AgIrNi2 [#166] by DFT-HSE06 => theoretical VBM–CBM gap 0.00 eV
GeN2OSi [#8], (001) in-plane biaxial strain of +0.5% by HSE06+BSE => binding energy of the lowest zero-momentum exciton 0.517 eV, lowest dipole-allowed exciton energy 4.975 eV, real part of the complex refractive index at 589 nm with excitonic effects 1.997
rhombohedral graphite (C) [R-3m], -1.2% biaxial strain in the (0001) plane by rev-vdW-DF2 => atomic volume 8.5 Å3/atom [expt.: unstrained C (R-3m): volume 8.74 Å³/atom (diffraction)]
Be2F5Rb [#5] by DFT-r2SCAN => frequency of the lowest Γ-point optical mode (negative values denote imaginary frequencies) 56.74 1/cm, average ε_∞ 1.840, static refractive index n(0) averaged over directions 1.357 [expt.: Be2F5Rb (phase not stated): refractive index 1.332 (mean index)]
BrI2Li2Na [#139], under 1 GPa pressure by DFT-PBEsol => theoretical min. direct gap 4.135 eV
molybdenum sesquioxide [#167], uniaxial [11-20] strain of +1.5%, laterally clamped by DFT-r2SCAN => near-Fermi-level density of states (DOS, window half-width ≈ 0.2 eV) 0.144 states/eV per atom
Ga5N6Sc [#156], fixed ScAl5N6 cell by TM => theoretical VBM–CBM gap 2.46 eV
AtH2Na3 [#139], (001) in-plane biaxial strain of -2% by WC => theoretical VBM–CBM gap 3.28 eV
HfZr2 [I4/mmm] by optB86b-vdW => atomic volume 22.4 Å3/atom
MgHf2C [R-3m] by DFT-HSE06 => near-Fermi-level density of states (DOS, window half-width ≈ 0.2 eV) 0.378 states/eV per atom, Fermi-surface average of v_F 4.216 10⁵ m/s
Zr6GaGe [P-6m2] by DFT (LDA) (remark: doubtful: it includes the strain energy of another functional's geometry) => formation energy per atom -0.37 eV atom⁻¹
ScAs3Te6 [R3m] by r²SCAN+D3(BJ) (remark: without LO-TO splitting) => highest phonon wavenumber at q = 0 (without LO–TO splitting) 260 1/cm
CoRhTa [#194] by WC => near-Fermi-level density of states (DOS, window half-width ≈ 0.2 eV) 0.927 states/eV per atom
3R-tantalum diselenide [#160], strained +4.5% in shear between [1-100] and [11-20] by rev-vdW-DF2 (remark: without LO-TO splitting) => highest phonon wavenumber at q = 0 (without LO–TO splitting) 246 1/cm
AgNiTe [#129] by MACE-MPA-0 (machine-learned potential) => VRH shear modulus G 10.12 GPa, Young's modulus E in the Hill approximation 28.83 GPa, elastic stiffness constant C11 95.33 GPa, elastic stiffness constant C12 42.37 GPa, elastic stiffness constant C13 45.83 GPa, elastic stiffness constant C33 109.3 GPa
Ag2BaGeSSe3 [#1], [100] axis strained uniaxially by -1% by PET-OMat-S (machine-learned potential) (remark: without LO-TO splitting) => highest phonon wavenumber at q = 0 (without LO–TO splitting) 346 1/cm
C2Nb3Si2V [#6] by r²SCAN+D3(BJ) => near-Fermi-level density of states (DOS, window half-width ≈ 0.2 eV) 0.481 states/eV per atom
AgNaRb2Se4Ti [#21] by DFT (LDA) => atomic volume 28.5 Å3/atom
Ag2MgS4Si [#82] by DFT-HSE06 => theoretical min. direct gap 3.218 eV
HfN6Y4Zr [#12], (001) in-plane biaxial strain of -3.6% by DFT-r2SCAN => atomic volume 12.8 Å3/atom
NaBO2 [I-42d] by RPA@r²SCAN => formation energy per atom -2.42 eV atom⁻¹ [expt.: NaBO2 (R-3c): formation enthalpy -977 kJ/mol, or -2.531 eV/atom (298 K)]
AuGeZr [#187] by DFT-HSE06 => elastic stiffness constant C33 174.2 GPa, elastic stiffness constant C44 68.66 GPa, highest zone-center phonon frequency of the computed cell 216.3 1/cm, Poisson's ratio (Hill) 0.341, longitudinal sound velocity v_l (polycrystalline) 4.287 km/s, polycrystalline transverse sound velocity 2.105 km/s
La2IrCuC [P4/mmm] by DFT-PBEsol => basal-plane resistivity scaling figure of merit (ρ_0λ) 18.41 10⁻¹⁶ Ω m², c-axis resistivity–mean free path product 15.35 10⁻¹⁶ Ω m², Poisson's ratio (Hill) 0.318, longitudinal sound velocity v_l (polycrystalline) 4.360 km/s, polycrystalline transverse sound velocity 2.253 km/s, elastic Debye temperature θ_D 271.8 K
AlGaIr4Si2Sr4 [#107] by r²SCAN-L => near-Fermi-level density of states (DOS, window half-width ≈ 0.4 eV) 0.484 states/eV per atom
In6SbPTe4 [C2/m] by DFT-r2SCAN => theoretical VBM–CBM gap 0.00 eV
SrMgAsO4F [C2/c] by DFT-PBEsol => incompressibility 86 GPa
FeNbTa [#74] by SG4 (remark: without LO-TO splitting) => highest phonon wavenumber at q = 0 (without LO–TO splitting) 354 1/cm
Ca2IrSi [#38] by DFT-PBEsol => atomic volume 23.5 Å3/atom
HfN3RuV [#44] by DFT-HSE06 (remark: doubtful: a missing or small moment may come from starting with too little spin, or none) => near-Fermi-level density of states (DOS, window half-width ≈ 0.2 eV) 0.185 states/eV per atom
ZnTiN2 [P3m1] by HLE17 => hole effective mass m_h* harmonically averaged over directions 0.452 mₑ
LaNi2ScSn2 [#164], under 1 GPa pressure by DFT (LDA) => near-Fermi-level density of states (DOS, window half-width ≈ 0.2 eV) 0.512 states/eV per atom
FePd3Zn2 [#123] by DFT-PBEsol (remark: without LO-TO splitting) => highest phonon wavenumber at q = 0 (without LO–TO splitting) 248 1/cm